Within DFT-HSE06, RaS2 (space group C2/c, monoclinic) is found to have a calculated E_g of 2.87 eV.
Y2NBi (space group P4/nmm) was studied in TM, where its calculated E_g equals 0.00 eV.
HfSnO4 (space group P2/c) was studied in DFT-HSE06, where its calculated E_g equals 5.22 eV.
PdO2F (space group C2221, orthorhombic) was studied in DFT-r2SCAN, where its lowest zone-centre optic mode frequency (negative when imaginary) equals 126.4 1/cm.
Within DFT-HSE06, Au5Al3 (space group Cmmm, orthorhombic) is found to have a lowest zone-centre optic mode frequency (negative when imaginary) of -38.19 1/cm.
Within PET-MAD-S 1.6 (machine-learned potential), LaTiCu2Ga (space group I-4m2, tetragonal) is found to have a cell volume per atom of 18.7 Å^3/atom.
Within GFN1-xTB (tight binding), GaAl4BP6 (space group Cm, monoclinic) is found to have a lowest zone-centre optic mode frequency (negative when imaginary) of 71.62 1/cm.
NaAlAsH (space group P63mc) (-1% uniaxial strain along [11-20]) was studied in DD-PBE0, where its calculated E_g equals 2.94 eV.
TaTiGe2Si2 (space group C2/m) was studied in DFT-PBEsol, where its bulk modulus B_0 equals 152 GPa.
Within BLYP, TlGaCl6 (space group R-3, rhombohedral) is found to have an enthalpy of formation of -0.83 eV atom⁻¹.
Within DFT-PBEsol, Y2SbO2 (space group I4/mmm) is found to have a density ρ of 5.779 g/cm³, a mean nearest-neighbour distance of 2.455 Å, a cell parameter a of 3.808 Å, a c of 13.14 Å and a mean distance d_avg of the 4 nearest atoms from the Y site of 2.203 Å.
Within DFT-PBEsol, WRh2Cu (space group I4/mmm, tetragonal) is found to have a lowest zone-centre optic mode frequency (negative when imaginary) of 139.8 1/cm.
Within MACE-MPA-0 (machine-learned potential), KCd2InTeSe3 (space group Cm, monoclinic) (remark: doubtful: the cell and its end members may not have kept one structure) is found to have a ΔE_mix vs. I-42m KCd2InSe4 and I-42m KCd2InTe4 of -0.438 meV per atom.
Within DFT-HSE06, MgY2O4 (space group Imma, orthorhombic) is found to have an average electron effective mass of 0.42 m₀.
Within r2SCAN+rVV10, Sn3Ge2S10 (space group P-3m1, trigonal) (-2.4% biaxial strain in the (0001) plane, other dimensions held) is found to have a mean nearest-neighbour distance of 2.484 Å, a minimum first-shell distance around S of 2.427 Å and a maximum first-shell S–neighbour separation r_max of 2.522 Å.
InAlO3 (space group R3m, rhombohedral) (+1.5% uniaxial strain along [11-20]) was studied in PET-OMAD-S (machine-learned potential), where its cell volume per atom equals 11.0 Å^3/atom.
RbNaIn2Br4 (space group P2/m, monoclinic) was studied in DD-PBE0, where its calculated smallest direct gap equals 3.820 eV.
RbK3Na2As2 (space group P3m1) was studied in N12-SX, where its cell volume per atom equals 32.5 Å^3/atom.
cadmium aluminum oxide (space group P-42m, tetragonal) was studied in DFT-PBEsol, where its low-frequency dielectric constant equals 6.7.
Within PET-OMat-S (machine-learned potential), Cs2HgCl (space group Cmcm, orthorhombic) (remark: without LO-TO splitting) is found to have a highest-frequency Γ mode without LO–TO splitting of 100 1/cm.
WMo5C6 (space group P-6m2, hexagonal) was studied in DFT-PBEsol, where its bulk modulus B_0 equals 379 GPa.
argentous fluoride (space group P63/mmc, hexagonal) (+1.2% biaxial strain in the (0001) plane) was studied in DFT-HSE06 (remark: doubtful: it relaxed to a cell whose proportions differ from the given one's by over 8%; without LO-TO splitting), where its highest-frequency Γ mode without LO–TO splitting equals 316 1/cm.
Ca2Ag3 (space group P-3m1) was studied in PET-MAD-S 1.6 (machine-learned potential), where its cell volume per atom equals 26.9 Å^3/atom.
Within DD-r2SCANH, karrooite (MgTi2O5) (space group Cmcm) is found to have a calculated E_g of 5.28 eV. When it is measured, the band gap is 3.4 eV (pseudobrookite).
BaIrPdO6 (space group P312, trigonal) (-1.6% biaxial strain in the (0001) plane) was studied in MACE-MPA-0 (machine-learned potential), where its cell volume per atom equals 15.6 Å^3/atom.
Within PBEsol+DMFT, NbTiMo4 (space group Cmmm) is found to have a largest long-lived d-shell local moment in the paramagnetic state of 0.079 μ_B, a largest instantaneous d-electron local moment of 1.752 μ_B and a quasiparticle mass enhancement 1/Z of 1.105.
Within AM05, C49 titanium disilicide (space group Cmcm, orthorhombic) (-1% biaxial strain in the (100) plane) is found to have a cell volume per atom of 13.6 Å^3/atom. When unstrained TiSi2 (Fddd) is measured, the volume is 14.14 Å³/atom (diffraction).
Ca2SF2 (space group P-3m1) (+1.5% shear strain between [0001] and [1-100]) was studied in DFT-HSE06, where its calculated E_g equals 4.76 eV.
Na4ZnAs2 (space group R-3m, rhombohedral) (-1.6% biaxial strain in the (0001) plane) was studied in DFT-HSE06 (remark: without LO-TO splitting), where its highest-frequency Γ mode without LO–TO splitting equals 329 1/cm.
Within DFT-r2SCAN, delafossite silver aluminium oxide (space group R-3m, rhombohedral) (+0.8% biaxial strain in the (0001) plane) is found to have a strain perpendicular to the (0001) plane of -0.214 %.
Within DFT-PBEsol, Ag2Ga2TeS3 (space group C2, monoclinic) is found to have an enthalpy of formation of -0.43 eV atom⁻¹.
Within DFT-r2SCAN, Hf4GaSi (space group I422, tetragonal) is found to have a density of electronic states g(E) within roughly 0.2 eV on either side of the Fermi level of 0.598 states/eV per atom.